Formula & Space group & Theory & Mean atomic volume [Å³/atom] & experimental value \\
\hline
Ga2AlAs2P & I-4m2 & PET-OMAD-S (machine-learned potential) & 21.9 & - \\
Mn$_3$Co$_3$AsSbP & P$\bar{6}$ & MACE-MPA-0 (machine-learned potential) & 13.3 & - \\
InGa4P2Sb3 & Imm2 & r2SCAN & 26.3 & - \\
InAl2Sb3 & P3m1 & PBEsol & 31.0 & - \\
Cu$_4$Zr$_3$Pd & Im$\bar{3}$m & EAM (force field) & 15.6 & - \\
MoSi$_2$C$_3$ & Imm2 & PBEsol & 11.2 & - \\
Al$_8$As$_3$PBi$_4$ & R3m & PBE & 27.7 & - \\
diamond-cubic Ge & Fd-3m & Tersoff (force field) & 22.6 & volume = 22.63 Å³/atom (298 K, diffraction) \\
InAlPAs & P3m1 & PBEsol & 24.1 & - \\
bcc indium & - & r2SCAN & 26.6 & In (I4/mmm): volume = 26.14 Å³/atom (diffraction) \\
KIn$_3$ & Fm$\bar{3}$m & PBEsol & 27.2 & - \\
C54 titanium disilicide & Fddd & r2SCAN & 14.0 & volume = 14.14 Å³/atom (diffraction) \\
Cs$_2$PbSnI$_3$Cl$_3$ & Pmmm & PBE & 44.3 & - \\
LaSi$_2$NbO$_8$ & I$\bar{4}$m2 & r2SCAN+rVV10 & 11.8 & - \\
Mg$_3$BeO$_4$ & Cm & MACE-MPA-0 (machine-learned potential) & 10.9 & - \\
strontium zinc tungstate (Sr$_2$ZnWO$_6$) & Fm$\bar{3}$m & MACE-MPA-0 (machine-learned potential) & 13.1 & volume = 12.59 Å³/atom (diffraction) \\